Computed values

Compound  Space group  System  measured  Theory  Remark  Result
intermetallic TaMo$_2$  Cmcm, orthorhombic  -  -  MS-PBEl  -  density of states within about 0.2 eV of the Fermi level 0.503 states/eV per atom
Ga$_5$In$_3$P$_2$As$_6$  R3m, rhombohedral  -  -  GW (G₀W₀@r2SCAN)  -  computed smallest direct gap 0.790 eV
intermetallic Au$_5$Ni  P4/mmm, tetragonal  -  -  PET-OMat-S (machine-learned potential)  -  formation energy 0.02 eV per atom
barium indium antimonide BaInSb  Cmc2$_1$, orthorhombic  -  -  PBEsol  -  volume 36.3 Å³ per atom
intermetallic Ta$_2$AuGa  Cmm2, orthorhombic  -  -  PBEsol  without LO-TO splitting  highest zone-center phonon 191 cm⁻¹
Ag$_3$SbS$_2$TeSe  P1, triclinic  -  -  r2SCAN+D4  doubtful: it includes the strain energy of another functional's geometry  formation energy -0.14 eV per atom
intermetallic NbMo$_7$  P4/mmm, tetragonal  -  -  PET-OMat-S (machine-learned potential)  -  bulk modulus 238 GPa
Mo2Cu3Ag3  Amm2  -  -  HSE06  -  density of states within about 0.2 eV of the Fermi level 0.628 states/eV per atom
Heusler GaMnCo$_2$  Fm-3m, cubic  +0.8% uniaxial strain along [110]  unstrained GaMnCo2 (L21 full Heusler (Cu2MnAl type), Fm-3m): saturation moment per atom 1.012 μB (magnetometry)  r2SCAN  -  magnetic moment 1.10 μB per atom
tetragonal BaN2Ti  I-42d  under 5 GPa pressure  -  r2SCAN  -  change in volume -4.601 %
2H-CuYO$_2$  -  -1.6% biaxial strain in the (10-10) plane  -  WC  -  volume 14.9 Å³ per atom
Au$_6$Fr$_2$Se$_3$S  Cm, monoclinic  -  -  rev-vdW-DF2  doubtful: it includes the strain energy of another functional's geometry  energy of mixing from FrAu3Se2 and FrAu3S2 in the P-3m1 structure 1.5 meV/atom
intermetallic Rh$_5$Sn  Cmmm, orthorhombic  -  -  HSE12  -  volume 14.3 Å³ per atom
FeAsF$_6$  R-3, rhombohedral  -  -  r2SCAN  not the ground state; doubtful: two programs disagree under PBEsol  lattice constant a 5.175 Å
strontium indium oxide SrIn$_2$O$_4$  Pnma, orthorhombic  -3% biaxial strain in the (010) plane, other dimensions held  -  PBEsol  without LO-TO splitting  highest zone-center phonon 636 cm⁻¹
titanium copper germanide TiCuGe  P4/nmm, tetragonal  -  -  PBEsol  -  resistivity times mean free path, ρλ (in the basal plane) 14.02 10⁻¹⁶ Ω m²; resistivity times mean free path, ρλ (along c) 11.24 10⁻¹⁶ Ω m²; Poisson's ratio (Hill average) 0.284; longitudinal speed of sound in a polycrystal 5.922 km/s; transverse speed of sound in a polycrystal 3.252 km/s; elastic Debye temperature 445.9 K
VSiSb  P4/nmm, tetragonal  -  -  PBEsol  without LO-TO splitting  highest zone-center phonon 400 cm⁻¹
rubidium indium hydride Rb$_2$InH$_5$  I4mm, tetragonal  -  -  r2SCAN  -  hole mass (harmonic mean over directions) 1.069 m_e
titanium zirconium tantalum selenide TiZrTaSe$_6$  P3m1, trigonal  +0.75% biaxial strain in the (0001) plane  -  LDA  -  volume 21.3 Å³ per atom
rhombohedral InSe  -  -3% biaxial strain in the (0001) plane, other dimensions held  unstrained InSe (rhombohedral, R3m): smallest direct gap 1.35 eV  HSEsol  -  computed smallest direct gap 1.515 eV
iridium boride IrB$_2$  Pmmn, orthorhombic  -  -  rSCAN  -  formation energy -0.10 eV per atom
BaSiP2O8  C2/m  -3% uniaxial strain along [010], other dimensions held  -  HSE06  -  computed smallest direct gap 7.465 eV
tantalum telluride Ta$_3$Te$_4$  P6$_3$/m, hexagonal  -  -  r2SCAN+SOC  -  formation energy -0.33 eV per atom
BiScO$_2$I$_2$  P4mm, tetragonal  on the lattice of YBiO2I2  -  rVV10  -  lowest optical phonon at the zone centre (negative if imaginary) -32.65 cm⁻¹